γ-MoC (P-6m2): theory against experiment

Lattice constant c. Calculations give 2.826 Å with DFT-PBE, 2.818 Å with DFT-r2SCAN and 2.806 Å with DFT-PBEsol. Measurements give 2.809 Å (γ, hexagonal), 2.81 Å (simple hexagonal), 2.815 Å (simple hexagonal) and 2.786 Å (hexagonal, diffraction database reference).

Lattice constant a. Calculations give 2.911 Å with DFT-r2SCAN, 2.915 Å with DFT-PBE and 2.891 Å with DFT-PBEsol. In the lab it is 2.9 Å (γ, WC type, phase in sintered diamond-Mo composite, X-ray diffraction).

Formation energy. Calculations give -0.225 eV/atom with DFT-PBEsol, -0.213 eV/atom with PET-OMat-S (machine-learned potential), -0.222 eV/atom with PET-OMAD-S (machine-learned potential), -0.196 eV/atom with DFT-PBE, -0.185 eV/atom with DFT-HSE06, -0.16 eV/atom with DFT-r2SCAN, -0.212 eV/atom with AM05, -0.185 eV/atom with SevenNet-l3i5 (machine-learned potential), -0.084 eV/atom with MACE-MPA-0 (machine-learned potential), -0.175 eV/atom with RPA@r2SCAN, -0.23 eV/atom with DFT (LDA), -0.243 eV/atom with vdW-DF-cx, -0.077 eV/atom with SevenNet-0 (machine-learned potential) and -0.094 eV/atom with MS2. In the lab it is -8.4 kJ/mol, or -0.0435 eV/atom (formation enthalpy, simple hexagonal, 298 K).